Calculated properties

chalcopyrite CuAlS2 [I-42d] | r2SCAN | lattice thermal conductivity along a at 300 K by the Boltzmann equation in r2SCAN: 7.10 W/(m K) | lattice thermal conductivity along b at 300 K by the Boltzmann equation in r2SCAN: 7.10 W/(m K) | lattice thermal conductivity along c at 300 K by the Boltzmann equation in r2SCAN: 6.87 W/(m K) | free path beyond which half of the heat is carried at 300 K by the Boltzmann equation in r2SCAN: 310.7 nm | mean lattice thermal conductivity with one isotope of each element at 300 K by the Boltzmann equation in r2SCAN: 7.05 W/(m K) | share of the heat-carrying phonons' scattering that is by four-phonon collisions at 300 K by the Boltzmann equation in r2SCAN: 14.8 %
In3GaN4 [Cm, #8] | r2SCAN | lattice thermal conductivity along a at 300 K by the Boltzmann equation in r2SCAN: 53.96 W/(m K) | lattice thermal conductivity along b at 300 K by the Boltzmann equation in r2SCAN: 63.10 W/(m K) | lattice thermal conductivity along c at 300 K by the Boltzmann equation in r2SCAN: 56.22 W/(m K) | free path beyond which half of the heat is carried at 300 K by the Boltzmann equation in r2SCAN: 239.1 nm | mean lattice thermal conductivity with one isotope of each element at 300 K by the Boltzmann equation in r2SCAN: 58.29 W/(m K) | share of the heat-carrying phonons' scattering that is by four-phonon collisions at 300 K by the Boltzmann equation in r2SCAN: 6.1 %
Cd6GeO8 [Fm-3m, #225] | r2SCAN | lattice thermal conductivity along a at 300 K by the Boltzmann equation in r2SCAN: 5.01 W/(m K) | lattice thermal conductivity along b at 300 K by the Boltzmann equation in r2SCAN: 5.01 W/(m K) | lattice thermal conductivity along c at 300 K by the Boltzmann equation in r2SCAN: 5.01 W/(m K) | free path beyond which half of the heat is carried at 300 K by the Boltzmann equation in r2SCAN: 57.2 nm | mean lattice thermal conductivity with one isotope of each element at 300 K by the Boltzmann equation in r2SCAN: 5.05 W/(m K) | share of the heat-carrying phonons' scattering that is by four-phonon collisions at 300 K by the Boltzmann equation in r2SCAN: 8.4 %
Ag2CdSiSeS3 [Cm] | r2SCAN | lattice thermal conductivity along a at 300 K by the Boltzmann equation in r2SCAN: 0.58 W/(m K) | lattice thermal conductivity along b at 300 K by the Boltzmann equation in r2SCAN: 0.57 W/(m K) | lattice thermal conductivity along c at 300 K by the Boltzmann equation in r2SCAN: 0.50 W/(m K) | free path beyond which half of the heat is carried at 300 K by the Boltzmann equation in r2SCAN: 12.9 nm | mean lattice thermal conductivity with one isotope of each element at 300 K by the Boltzmann equation in r2SCAN: 0.54 W/(m K) | share of the heat-carrying phonons' scattering that is by four-phonon collisions at 300 K by the Boltzmann equation in r2SCAN: 28.4 %
ZnTe | r2SCAN | lattice thermal conductivity along a at 300 K by the Boltzmann equation in r2SCAN: 19.12 W/(m K) | lattice thermal conductivity along b at 300 K by the Boltzmann equation in r2SCAN: 19.12 W/(m K) | lattice thermal conductivity along c at 300 K by the Boltzmann equation in r2SCAN: 19.12 W/(m K) | free path beyond which half of the heat is carried at 300 K by the Boltzmann equation in r2SCAN: 461.8 nm | mean lattice thermal conductivity with one isotope of each element at 300 K by the Boltzmann equation in r2SCAN: 19.95 W/(m K) | share of the heat-carrying phonons' scattering that is by four-phonon collisions at 300 K by the Boltzmann equation in r2SCAN: 23.0 %; vs expt.: thermal conductivity = 0.18 W/(cm K) (cubic, 300 K), thermal conductivity = 18 W/(m K) (300 K)
InSiS3 [P-31m, #162] | r²SCAN+rVV10 | lattice thermal conductivity along a at 300 K by the Boltzmann equation in r2SCAN: 6.85 W/(m K) | lattice thermal conductivity along b at 300 K by the Boltzmann equation in r2SCAN: 6.85 W/(m K) | lattice thermal conductivity along c at 300 K by the Boltzmann equation in r2SCAN: 2.12 W/(m K) | free path beyond which half of the heat is carried at 300 K by the Boltzmann equation in r2SCAN: 92.0 nm | mean lattice thermal conductivity with one isotope of each element at 300 K by the Boltzmann equation in r2SCAN: 5.30 W/(m K) | share of the heat-carrying phonons' scattering that is by four-phonon collisions at 300 K by the Boltzmann equation in r2SCAN: 6.3 %
Cd3TeS2 [Cc] | r2SCAN | lattice thermal conductivity along a at 300 K by the Boltzmann equation in r2SCAN: 4.30 W/(m K) | lattice thermal conductivity along b at 300 K by the Boltzmann equation in r2SCAN: 3.75 W/(m K) | lattice thermal conductivity along c at 300 K by the Boltzmann equation in r2SCAN: 4.55 W/(m K) | free path beyond which half of the heat is carried at 300 K by the Boltzmann equation in r2SCAN: 149.9 nm | mean lattice thermal conductivity with one isotope of each element at 300 K by the Boltzmann equation in r2SCAN: 4.25 W/(m K) | share of the heat-carrying phonons' scattering that is by four-phonon collisions at 300 K by the Boltzmann equation in r2SCAN: 20.1 %
La3In5O12 [Ia-3d, #230] | r2SCAN | lattice thermal conductivity along a at 300 K by the Boltzmann equation in r2SCAN: 4.19 W/(m K) | lattice thermal conductivity along b at 300 K by the Boltzmann equation in r2SCAN: 4.19 W/(m K) | lattice thermal conductivity along c at 300 K by the Boltzmann equation in r2SCAN: 4.19 W/(m K) | free path beyond which half of the heat is carried at 300 K by the Boltzmann equation in r2SCAN: 86.5 nm | mean lattice thermal conductivity with one isotope of each element at 300 K by the Boltzmann equation in r2SCAN: 4.57 W/(m K) | share of the heat-carrying phonons' scattering that is by four-phonon collisions at 300 K by the Boltzmann equation in r2SCAN: 3.8 %